First-principles data

Within DFT (r2SCAN), MnNi₅ (space group Cmmm, orthorhombic) (on the lattice of TaNi5) (remark: without LO-TO splitting) is found to have an ω_max(Γ) of 260 cm^-1.
In₇Sn₂ (space group P3̄1m, trigonal) (+1.6% biaxial strain in the (11-20) plane) was studied in hybrid DFT (HSE06) (remark: without LO-TO splitting), where its ω_max(Γ) equals 93 cm^-1.
Within DFT-PBEsol, Li₂PtSb (space group F4̄3m, cubic) (remark: without LO-TO splitting) is found to have an ω_max(Γ) of 372 cm^-1.
Cd₄Co (space group I4/m, tetragonal) (+2.25% biaxial strain in the (001) plane) was studied in hybrid DFT (HSE06) (remark: without LO-TO splitting), where its ω_max(Γ) equals 196 cm^-1.
TaFePtPd (space group I4̄m2, tetragonal) (+1% biaxial strain in the (001) plane) was studied in DFT (r2SCAN) (remark: without LO-TO splitting), where its ω_max(Γ) equals 186 cm^-1.
ZrRu₄Zn₂Ge (space group P4/mmm, tetragonal) was studied in PET-OMat-S (machine-learned potential) (remark: without LO-TO splitting), where its ω_max(Γ) equals 251 cm^-1.
Within DFT (r2SCAN), InGaAlVAs4 (space group Pm) (remark: without LO-TO splitting) is found to have an ω_max(Γ) of 346 cm^-1.
Within DFT-PBEsol, PbO (space group P6₃/mmc, hexagonal) (remark: without LO-TO splitting) is found to have an ω_max(Γ) of 357 cm^-1.
CdZn₄S₅ (space group R3m, rhombohedral) (on the lattice of CdZn4Se5) was studied in PET-OMAD-S (machine-learned potential) (remark: without LO-TO splitting), where its ω_max(Γ) equals 289 cm^-1.
TiZn₂Ga (space group P4/mmm, tetragonal) (on the lattice of VZn2Ga) was studied in PET-OMat-S (machine-learned potential) (remark: without LO-TO splitting), where its ω_max(Γ) equals 300 cm^-1.
BiSbSSe₂ (space group P3m1, trigonal) was studied in rVV10 (remark: without LO-TO splitting), where its ω_max(Γ) equals 211 cm^-1.
ilmenite-type MgSiO₃ (+6.75% shear strain between [11-20] and [0001]) was studied in DFT-PBEsol (remark: without LO-TO splitting), where its ω_max(Γ) equals 810 cm^-1. In the lab, unstrained MgSiO3 (R-3) shows a highest zone-centre phonon of 802 cm⁻¹ (powder, 293 K, Raman spectroscopy).